{"formula": "AuInY", "sg": "P-62m", "xc": "r2SCAN", "lattice constant a [Å]": 7.730, "lattice constant c [Å]": 3.964, "experimental value": "a = 7.691, c = 3.907 Å (diffraction)"}
{"formula": "Ga3Ni2", "sg": "P-3m1", "xc": "r2SCAN", "lattice constant a [Å]": 4.020, "lattice constant c [Å]": 4.852, "experimental value": "a = 4.05, c = 4.89 Å (D5_13)"}
{"formula": "zinc blende GaN with Ca on 16.7% of the cation sites and Ta on 8.33% of the cation sites", "case": "stress-free, one quasi-random Ga36Ca8Ta4N48 cell", "xc": "r2SCAN+rVV10", "remark": "not checked against measurements", "lattice constant a [Å]": 4.640}
{"formula": "perovskite cell of 4 SrTiO3 units with 1 of its titanium atoms replaced by hafnium", "case": "(111) film at 0% biaxial strain, space group P1, pseudocubic axes a ≤ b ≤ c", "xc": "r2SCAN+rVV10", "remark": "not checked against measurements; for one orientation of the dopants", "lattice constant a [Å]": 3.935, "lattice constant b [Å]": 3.935, "lattice constant c [Å]": 3.971, "volume per formula unit [Å³]": 61.48, "mean bond angle at the anions that join octahedra [degrees]": 167.9, "largest deviation of a cell angle from 90° [degrees]": 0.3}
{"formula": "wurtzite Ga0.75Sc0.25N with Al on 33.3% of the cation sites", "case": "stress-free, one quasi-random Ga20Al16Sc12N48 cell", "xc": "PBEsol", "lattice constant a [Å]": 3.249, "lattice constant c [Å]": 5.111}
{"formula": "zinc blende AlN with Zn on 25% of the cation sites and Hf on 25% of the cation sites", "case": "stress-free, one quasi-random Al24Zn12Hf12N48 cell", "xc": "PBEsol", "remark": "not checked against measurements", "lattice constant a [Å]": 4.559}
{"formula": "BaTiO3 perovskite (2 Y_Ba + 1 Ba vacancy per 8 f.u.)", "case": "lowest arrangement found, stress-free, space group P4mm, pseudocubic axes a ≤ b ≤ c", "xc": "r2SCAN+rVV10", "remark": "not checked against measurements; functionals give different forms of the perovskite cell", "lattice constant a [Å]": 3.860, "lattice constant b [Å]": 3.860, "lattice constant c [Å]": 4.229, "volume per formula unit [Å³]": 63.02, "mean bond angle at the anions that join octahedra [degrees]": 160.0}
{"formula": "La6Pd13Zn4", "sg": "Im-3m", "xc": "r2SCAN", "lattice constant a [Å]": 9.713}
{"formula": "GaAs", "sg": "F-43m", "case": "under a constant hydrostatic pressure of 8 GPa", "xc": "PBEsol", "lattice constant a [Å]": 5.488, "experimental value": "GaAs (zincblende, F-43m) at ambient pressure: a = 5.65 Å (298 K)"}
{"formula": "polar orthorhombic (Pca21) HfO2 with Lu on 6.25% of the cation sites and compensating vacancies on 1.56% of the O sites", "case": "stress-free, one quasi-random Hf30Lu2O63 cell", "xc": "HSE06", "remark": "not checked against measurements", "lattice constant a [Å]": 5.253, "lattice constant b [Å]": 5.046, "lattice constant c [Å]": 5.086}
{"formula": "HLiPd", "sg": "P4/mmm", "xc": "r2SCAN", "lattice constant a [Å]": 2.776, "lattice constant c [Å]": 3.931}
{"formula": "perovskite-type SrHfO3 incorporating 1 Al on the Hf sublattice and 1 H in the interstices per 8 formula units", "case": "lowest arrangement found, stress-free, space group P1, pseudocubic axes a ≤ b ≤ c", "xc": "PBEsol", "remark": "not checked against measurements", "lattice constant a [Å]": 4.013, "lattice constant b [Å]": 4.039, "lattice constant c [Å]": 4.078, "volume per formula unit [Å³]": 66.09, "mean bond angle at the anions that join octahedra [degrees]": 159.8, "largest deviation of a cell angle from 90° [degrees]": 0.1}
{"formula": "layered hexagonal (held flat) AlN with Mg on 16.7% of the cation sites and Ta on 8.33% of the cation sites", "case": "stress-free, one quasi-random Al36Mg8Ta4N48 cell", "xc": "PBEsol", "remark": "not checked against measurements", "lattice constant a [Å]": 3.379, "lattice constant c [Å]": 4.190}
{"formula": "CoPW", "sg": "Pnma", "case": "axes b < a < c", "xc": "r2SCAN", "lattice constant a [Å]": 5.752, "lattice constant b [Å]": 3.729, "lattice constant c [Å]": 6.682}
{"formula": "perovskite SrHfO3", "case": "(001) film at -2% biaxial strain, space group P21/m, pseudocubic axes a ≤ b", "xc": "r2SCAN+rVV10", "remark": "not checked against measurements", "lattice constant a [Å]": 3.994, "lattice constant b [Å]": 3.994, "lattice constant c [Å]": 4.142, "volume per formula unit [Å³]": 66.07, "mean bond angle at the anions that join octahedra [degrees]": 156.9}
{"formula": "wurtzite-type GaN with yttrium substituted on 16.7% of the cation sites", "case": "(0001) film at 0% biaxial strain, one quasi-random Ga40Y8N48 cell", "xc": "r2SCAN+rVV10", "remark": "not checked against measurements", "lattice constant a [Å]": 3.284, "lattice constant c [Å]": 5.246}
{"formula": "AlCNb2 MAX phase", "sg": "P6_3/mmc", "xc": "r2SCAN", "lattice constant a [Å]": 3.1052, "lattice constant c [Å]": 13.949, "experimental value": "a = 3.1, c = 13.8 Å (MAX phase)"}
{"formula": "zinc blende Al0.75Sc0.25N with compensating cation and N vacancies on 4.17% and 4.17% of their respective sites", "case": "stress-free, one quasi-random Al34Sc12N46 cell", "xc": "LDA", "lattice constant a [Å]": 4.438}
{"formula": "cubic zinc-blende Al0.67Sc0.33N with 33.3% of the cations substituted by Ga", "case": "stress-free, one quasi-random Sc16Al16Ga16N48 cell", "xc": "PBEsol", "lattice constant a [Å]": 4.573}
{"formula": "polar orthorhombic (Pca21) ZrO2 with Sc on 6.25% of the cation sites and F on 3.12% of the anion sites", "case": "stress-free, one quasi-random Zr30Sc2O62F2 cell", "xc": "LDA", "remark": "not checked against measurements", "lattice constant a [Å]": 5.209, "lattice constant b [Å]": 5.013, "lattice constant c [Å]": 5.034}
{"formula": "rocksalt-structured AlN with 4.17% of its cation sites taken by Mg and 4.17% by Hf", "case": "stress-free, one quasi-random Al44Mg2Hf2N48 cell", "xc": "r2SCAN+rVV10", "remark": "not checked against measurements", "lattice constant a [Å]": 4.077}
{"formula": "perovskite SrTiO3 with 2 substitutional Nb_Ti and 1 V_Sr in 4 formula units", "case": "lowest arrangement found, stress-free, space group C2, pseudocubic axes a ≤ b ≤ c", "xc": "LDA", "remark": "not checked against measurements", "lattice constant a [Å]": 3.863, "lattice constant b [Å]": 3.886, "lattice constant c [Å]": 3.909, "volume per formula unit [Å³]": 58.69, "mean bond angle at the anions that join octahedra [degrees]": 168.6}
{"formula": "polar orthorhombic (Pca21) HfO2 with N on 6.25% of the anion sites and compensating vacancies on 3.12% of the O sites", "case": "stress-free, Hf32O58N4 cell", "xc": "HSE06", "remark": "not checked against measurements", "lattice constant a [Å]": 5.207, "lattice constant b [Å]": 5.056, "lattice constant c [Å]": 5.076}
{"formula": "Li-Sc co-doped wurtzite ZnO with 8.33% Li and 8.33% Sc on the cation sites", "case": "stress-free, one quasi-random Zn40Li4Sc4O48 cell", "xc": "r2SCAN+rVV10", "remark": "not checked against measurements", "lattice constant a [Å]": 3.254, "lattice constant c [Å]": 5.130}